Computed values

* rhombohedral In2S2Se [R-3m, no. 166]: r²SCAN+rVV10+SOC cell volume per atom 23.3 Å3/atom
* tetragonal ordered GaP0.4As0.6 [I-4m2, no. 119]: PBEsol cell volume per atom 21.6 Å3/atom
* monoclinic MgBe2SeS2 [Cc, no. 9], [001] axis strained uniaxially by -1.2%: CHGNet 0.3.0+D3(BJ) (machine-learned potential) cell volume per atom 17.1 Å3/atom
* rhombohedral ordered Zr0.75Ti0.25S2 [R-3m, no. 166], at p = 2 GPa: PET-OMAD-S+D3(BJ) (machine-learned potential) cell volume per atom 19.3 Å3/atom
* rhombohedral ordered HgSe0.8Te0.2 [R3m, no. 160]: Hartree-Fock cell volume per atom 32.7 Å3/atom
* rhombohedral BeZn3Se4 [R3m, no. 160]: PBEsol cell volume per atom 21.0 Å3/atom
* In4GaP4As [Imm2]: SOGGA cell volume per atom 24.5 Å3/atom
* CaCu4In [F-43m], +0.75% uniaxial strain along [001]: PET-OMat-S (machine-learned potential) cell volume per atom 15.9 Å3/atom
* CaLaRhNi [Amm2]: MACE-MPA-0 (machine-learned potential) cell volume per atom 23.2 Å3/atom
* rhombohedral Sc3Sb2 [R-3m, no. 166]: PBEsol cell volume per atom 24.8 Å3/atom
* triclinic ordered AgCdInTe0.5Se2.5 [P1, no. 1]: PET-OMat-S (machine-learned potential) cell volume per atom 30.3 Å3/atom
* orthorhombic Ti2ZnAl3 [Cmmm, no. 65]: PBEsol cell volume per atom 15.3 Å3/atom
* Ba2Ni2In [R-3m], at 2 GPa: PET-OMat-S (machine-learned potential) cell volume per atom 30.3 Å3/atom
* rhombohedral Ba2CuAu [R3m, no. 160]: MS1 cell volume per atom 38.2 Å3/atom
* monoclinic Ca2Ga3Si [Cm, no. 8]: r2SCAN cell volume per atom 20.7 Å3/atom
* tetragonal AgAl [P4/nmm, no. 129]: EAM (force field) cell volume per atom 17.4 Å3/atom; vs measured: AgAl (R-3m): volume 17.18 Å³/atom (diffraction)
* orthorhombic SrCaMgPAs [Cmc2_1, no. 36], at p = 1.5 GPa: LDA cell volume per atom 23.7 Å3/atom
* tetragonal Au2CuSbSe4 [I-42m, no. 121]: BEEF-vdW cell volume per atom 27.1 Å3/atom
* tetragonal Sc3Ru2Tl [P4/mmm, no. 123]: LDA cell volume per atom 17.5 Å3/atom
* Sr2NI [P63/mmc], at 0.5 GPa: PBEsol cell volume per atom 25.8 Å3/atom; vs measured: Sr2NI (R-3m) at ambient pressure: volume 26.83 Å³/atom (diffraction)
* rhombohedral Sr6Ca2N4Se [R3m, no. 160], (0001) plane strained biaxially by -0.8%: HSE06 cell volume per atom 26.4 Å3/atom
* trigonal SrOsIrSe6 [P312, no. 149]: HSE06 cell volume per atom 22.7 Å3/atom
* monoclinic PbAg2SiSTe3 [Cm, no. 8]: MACE-MPA-0 (machine-learned potential) cell volume per atom 29.8 Å3/atom
* tetragonal WRh4Al3 [P4/mmm, no. 123]: PET-OMat-S (machine-learned potential) cell volume per atom 13.8 Å3/atom
* orthorhombic Zn7S3Te4 [Imm2, no. 44]: HSE06 cell volume per atom 24.8 Å3/atom
* TaPt [Pmma]: r2SCAN cell volume per atom 16.2 Å3/atom
* tetragonal TiMoCu [P4/nmm, no. 129], (100) plane strained biaxially by +0.75%: PBEsol cell volume per atom 14.3 Å3/atom
* monoclinic Ta2Se3 [P2_1/m, no. 11], (010) plane strained biaxially by -2%: PET-OMat-S (machine-learned potential) cell volume per atom 20.0 Å3/atom
* tetragonal CaPd2SiAs [I4mm, no. 107]: TM cell volume per atom 17.6 Å3/atom
* Rh4NiPtAl6 [I4/mmm]: LDA cell volume per atom 12.9 Å3/atom
* HfGeO4 [I41/a], +1.2% uniaxial strain along [100]: PBEsol cell volume per atom 10.3 Å3/atom; vs measured: unstrained HfGeO4 (I41/a): volume 10.34 Å³/atom (diffraction)
* cubic HfNi4Cu [F-43m, no. 216]: r²SCAN+SOC cell volume per atom 12.2 Å3/atom